Calculated properties

Sn2HgS5 in P21/m; r2SCAN+rVV10; calculated Eg: 0.5 eV
Li2SeO4·H2O in P21; r²SCAN; calculated Eg: 5.1 eV
SnCa3Te4 in I4/mmm; r2SCAN+rVV10; calculated Eg: 1.0 eV
NaAlI4 in I-4; HSE; calculated Eg: 4.7 eV
AlGa2P3 in Cmc21; HSE; calculated Eg: 2.3 eV
Bi2AgNaS4 in C2; HSE; calculated Eg: 1.6 eV
Hg2PbSeS2 in R3m; HSE06+D3; calculated Eg: 1.2 eV
PbLiF3 in R3c; HSE; calculated Eg: 5.7 eV
Hg6PF9Te4 in R3; HSE; calculated Eg: 3.6 eV
KCsI2 in Fm-3m; HSE; calculated Eg: 4.6 eV
Ga2Br3Cl in Cm, start: r²SCAN; GW (G₀W₀@r2SCAN); calculated Eg: 4.8 eV
MgAcGeH in P-6m2; HSE; calculated Eg: 1.0 eV
ReHf2Li in Fm-3m; r²SCAN; calculated Eg: 0.0 eV
α-PbO2-type GeO2 in Pbcn; r²SCAN; calculated Eg: 2.8 eV [observed: GeO2 (rutile, P42/mnm): band gap 4.68 eV (10 K, optical absorption)]
Na3In2As3 in Pmmn; HSE; calculated Eg: 0.3 eV
WTeO6 in P21/c; HSE; calculated Eg: 3.4 eV